Calculated properties

Within DFT-PBEsol, Ta3AgAu [#42] (ordered I4mm structure) is found to have a density of states within about 0.4 eV of the Fermi level of 0.584 states/eV per atom. When unstrained Bi2Se2Te (alloy, R-3m) is measured, the band gap is 0.25 eV (ARPES at 10-80 K). Within HSE06+D3, Bi2Se2Te [#160] (+2% biaxial strain parallel to (0001)) is found to have a calculated smallest direct gap of 0.671 eV, an energy relative to the unstrained cell of 6.113 meV/atom and a mean in-plane stress, positive in tension of 1.576 GPa. Cr4RhPt [#216] was studied in DFT (LDA), where its density of states within about 0.2 eV of the Fermi level equals 0.943 states/eV per atom. Within rVV10, CrPd2Ag [#123] is found to have a density of states within about 0.2 eV of the Fermi level of 0.796 states/eV per atom, a mean Fermi velocity of 3.317 10⁵ m/s, a spin polarisation near the Fermi level of 68.63 %, a shear modulus (Hill average) of 56.29 GPa, a Young's modulus (Hill average) of 147.8 GPa and an elastic constant C11 of 184.8 GPa. HgSn4Se5 [#166] was studied in DFT-PBEsol, where its volume equals 25.6 Å³ per atom. Mg10N4SeS3 [#1] was studied in TM, where its hole mass (harmonic mean over directions) equals 0.449 m_e. Co4MnVS8 [#160] was studied in PET-OMat-S (machine-learned potential), where its bulk modulus equals 94 GPa. Na2FeH4 [I4/mmm] was studied in PET-OMat-S (machine-learned potential), where its formation energy equals -0.11 eV per atom. CsAg2AuS2 [#15] was studied in hybrid DFT (HSE06), where its calculated band gap equals 2.76 eV. Within DFT (r2SCAN), CoNiCu4Al4 [#8] (under uniaxial strain of +1% in the [001] direction) is found to have a lattice constant a of 11.60 Å, a lattice constant b of 4.003 Å, a lattice constant c of 6.735 Å, a density of 6.126 g/cm³, a mean distance to the nearest neighbour of 2.403 Å and a shortest distance from Co to its first shell of neighbours of 2.420 Å. Within HSE06+D3, C13H12N2O2 [#2] (+2.4% biaxial strain parallel to (001)) is found to have an electron effective mass of 7.69 electron masses. Within vdW-DF-cx, TaAu2 [#71] (remark: doubtful: it includes the strain energy of another functional's geometry) is found to have a formation energy of -0.09 eV per atom. Within r2SCAN+D3(BJ), IBr3 [#2] (under 4 GPa pressure) is found to have a volume of 28.9 Å³ per atom. Measurements on unstrained SiC (phase not stated) find a hole mass of 1 m_e. 15R-SiC [#160] ([11-20], [1-100] shear strain component = +2.25%) was studied in AK13, where its hole mass (harmonic mean over directions) equals 0.727 m_e. CdMgSeTe [#160] was studied in hybrid DFT (HSE06), where its formation energy equals -0.95 eV per atom. V6C3N [R3] was studied in PET-MAD-S 1.6 (machine-learned potential), where its lowest optical phonon at the zone centre (negative if imaginary) equals 163.1 cm⁻¹.